First-principles data

According to MS0, GaB₄P₄Sb (space group I4̄, no. 82) has a volume of 14 Å³/atom.
At the TM level, VPd₂Au (space group P4/mmm, no. 123) (-1.5% uniaxial strain along [100]) shows a volume of 15 Å³/atom.
According to r²SCAN+SOC, ordered NbHfGe₀.₅Si₀.₅ (space group P4mm, no. 99) has a volume of 18 Å³/atom.
According to HSE06 hybrid DFT, NiAu₄Cu₂ (space group I4/mmm, no. 139) has a volume of 16 Å³/atom.
According to DFT-LDA, YCd2PO6 (space group R-3) has a volume of 11 Å³/atom.
At the vdW-DF3-opt1 level, Sc₃Pt₂Al (space group Immm, no. 71) (-3% biaxial strain in the (001) plane) shows a volume of 18 Å³/atom.
According to r²SCAN+SOC, ordered Ca₂SnSe₀.₅S₃.₅ (space group Pm, no. 6) has a volume of 23 Å³/atom.
At the r2SCAN meta-GGA level, SrMgSi₄ (space group P6/mmm, no. 191) shows a volume of 20 Å³/atom.
At the r²SCAN-L level, AlLa (space group Pm3̄m, no. 221) shows a volume of 27 Å³/atom.
At the DFT-LDA level, silicon diselenide (space group Ibam, no. 72) (at 6 GPa) shows a volume of 21 Å³/atom. In the lab, SiSe2 (Ibam) at ambient pressure shows a volume of 28.25 Å³/atom (diffraction).
According to TM, Ga₃BP₃Sb (space group Amm2, no. 38) has a volume of 19 Å³/atom.
At the vdW-DF-cx level, ZrCl4 (space group I-42m) shows a volume of 31 Å³/atom. Experimentally, ZrCl4 (P2/c) has a volume of 27.82 Å³/atom (diffraction).